Y3GaSe2 (space group C2/m)
functional: AM05
calculated VBM–CBM gap: 0.0 eV

Mo2RuIr5Al4 (space group I4/mmm, #139), +0.8% uniaxial strain along [100]
functional: r2SCAN meta-GGA
atomic volume: 14 Å³ per atom

In4SnO8 (space group C2/m, #12), -0.8% uniaxial strain along [001]
functional: r2SCAN meta-GGA
remark: doubtful: two programs disagree under PBEsol
length of lattice vector a: 13.30 Å
⟨ε_⊥⟩: 0.539 %

CoRu3Pd4Si4 (space group I-42m, #121)
functional: DFT (PBEsol)
ν_H: 0.408
longitudinal sound speed in the polycrystalline material: 5.295 km s⁻¹
isotropic aggregate V_S: 2.084 km s⁻¹
elastic-constant Debye temperature T_D: 293.3 K

Cd3Zn2SSe4 (space group R3m, #160)
functional: r2SCAN meta-GGA
atomic volume: 26 Å³ per atom

HfNbFe (space group Imma, #74), on the lattice of TaNbFe
functional: PBEsol+SOC
electronic DOS in a window of about ±0.2 eV centered on the Fermi energy: 0.817 states/eV per atom

magnesiocoulsonite (MgV2O4), +0.8% uniaxial strain along [001]
functional: r2SCAN meta-GGA
remark: not the ground state
calculated VBM–CBM gap: 0.0 eV

SrPbFeTaO6 (space group F-43m, #216)
functional: DFT (PBEsol)
remark: not the ground state
minimum optical phonon frequency ω_min at the Γ point (imaginary modes negative): -131.6 1/cm

La2CdSi2 (space group Immm)
functional: vdW-DF-cx
formation energy per atom: -0.6 eV atom⁻¹

PtPdSn (space group C2/m, #12)
functional: r2SCAN meta-GGA
average Sn-site bond length (12 nearest neighbors): 2.936 Å

L10 TiAl, -2% uniaxial strain along [001]
functional: PET-MAD-S 1.6 (machine-learned potential)
remark: without LO-TO splitting
ω_max(Γ): 341 1/cm

Ti3Mn2Pd (space group P4/mmm, #123)
functional: BLYP
electronic DOS in a window of about ±0.2 eV centered on the Fermi energy: 0.464 states/eV per atom

Rb4KH5 (space group R-3m, #166), -1% biaxial strain in the (0001) plane
functional: r2SCAN meta-GGA
length of lattice vector a: 4.152 Å
lattice parameter c: 51.81 Å
volumetric mass density: 2.486 g/cc
average nearest-neighbor distance ⟨d_NN⟩: 2.945 Å
minimum first-shell distance around K: 2.879 Å
d_max from K to its first coordination shell: 2.879 Å

ZnMoO4 (space group I41/a), at 8 GPa
functional: HSE06 hybrid DFT
remark: without LO-TO splitting
ω_max(Γ): 917 1/cm
lab value: ZnMoO4 (P2/c) at ambient pressure: highest zone-centre phonon = 878 cm⁻¹ (powder, FT-Raman)

TiAl2 (space group Cmmm), +4.5% shear strain between [100] and [001]
functional: EAM (force field)
remark: without LO-TO splitting
ω_max(Γ): 416 1/cm

Zn4SeS2Te (space group Cm, #8)
functional: Stillinger-Weber (force field)
minimum optical phonon frequency ω_min at the Γ point (imaginary modes negative): 84.66 1/cm

Ti3Co (space group Immm)
functional: CHGNet 0.3.0 (machine-learned potential)
remark: without LO-TO splitting
ω_max(Γ): 187 1/cm

Mg4SnSe2Te3 (space group R3m, #160)
functional: PET-OMAD-S (machine-learned potential)
minimum optical phonon frequency ω_min at the Γ point (imaginary modes negative): 46.38 1/cm

3R-WS2 (space group R3m), +4.5% biaxial strain in the (0001) plane
functional: rev-vdW-DF2
atomic volume: 19 Å³ per atom
lab value: unstrained WS2 (R3m): volume = 17.74 Å³/atom (diffraction)

CsYS2 (space group R-3m, #166)
functional: DFT (PBEsol)
remark: without LO-TO splitting
ω_max(Γ): 268 1/cm

La2RhZnC (space group P4/mmm, #123)
functional: r²SCAN+D3(BJ)+SOC
formation energy per atom: -0.4 eV atom⁻¹

In2Ga2SSe3 (space group Pm, #6)
functional: r²SCAN+D3(BJ)
formation energy per atom: -0.7 eV atom⁻¹

BeCuSn2As4 (space group I-42m, #121)
functional: DFT-LDA
electronic DOS in a window of about ±0.2 eV centered on the Fermi energy: 0.481 states/eV per atom

Cd8SeTe7 (space group P-42m, #111)
functional: DFT (PBEsol)
remark: doubtful
low-frequency dielectric constant: 12

ZrVCr4 (space group F-43m, #216)
functional: DFT (PBEsol)
longitudinal sound speed in the polycrystalline material: 6.568 km s⁻¹
isotropic aggregate V_S: 3.132 km s⁻¹
elastic-constant Debye temperature T_D: 441.6 K

double perovskite Ba2ScSbO6
functional: HSE06 hybrid DFT
calculated direct gap E_g,dir: 5.510 eV
lab value: band gap = 4.2 eV (powder, diffuse reflectance)

Pd2AuZn3 (space group P4/mmm), at 2.5 GPa
functional: PET-MAD-S 1.6 (machine-learned potential)
remark: without LO-TO splitting
ω_max(Γ): 203 1/cm

Na2BaSrBi2 (space group P-4m2)
functional: r²SCAN+D3(BJ)
CBM effective mass: 0.16 m_e

K2AuBr3Cl (space group Amm2, #38)
functional: HSEsol
atomic volume: 32 Å³ per atom

CoPdCu2N (space group P4/mmm, #123)
functional: HSEsol
maximum atom-resolved spin moment: 1.982 μ_B

Ca4Ir2Pt2C3N (space group Fmmm, #69), on the lattice of Sr4Ir2Pt2C3N
functional: r2SCAN meta-GGA
calculated VBM–CBM gap: 0.0 eV

RbK3O2 (space group P-4m2, #115)
functional: B1WC
calculated direct gap E_g,dir: 2.980 eV